Computed values

With r2SCAN+U, we obtain for V4O9(OH) (Aem2, No. 39) a maximum atomic magnetic moment μ_max of 0.65 Bohr magnetons, a saturation magnetisation μ_0M_s of 0.00 T and a ferromagnetic stabilization energy relative to the lowest competing magnetic order of -16 meV per magnetic atom. With r2SCAN+U, we obtain for Na2Cu3O4 (C2/m, No. 12) a maximum atomic magnetic moment μ_max of 0.62 Bohr magnetons, a saturation magnetisation μ_0M_s of 0.00 T and a ferromagnetic stabilization energy relative to the lowest competing magnetic order of -16 meV per magnetic atom. Calculations on L21 Co2TaAl with r2SCAN+rVV10 yield a maximum atomic magnetic moment μ_max of 1.17 Bohr magnetons, a saturation magnetisation μ_0M_s of 0.45 T, an abs(P(EF)) of 100 % and a ferromagnetic stabilization energy relative to the lowest competing magnetic order of 133 meV per magnetic atom. Experimentally, Co2TaAl (Fm-3m) has an ordered moment of 0.75 μB (for Co) and a saturation moment per atom of 0.375 μB (L2_1). Calculations on GaZr2MoN5 (I-4m2) with r2SCAN (remark: the magnetic order is undecided) yield a maximum atomic magnetic moment μ_max of 0.28 Bohr magnetons, a saturation magnetisation μ_0M_s of 0.06 T, an abs(P(EF)) of 7 % and a ferromagnetic stabilization energy relative to the lowest competing magnetic order of 0.0 meV per magnetic atom.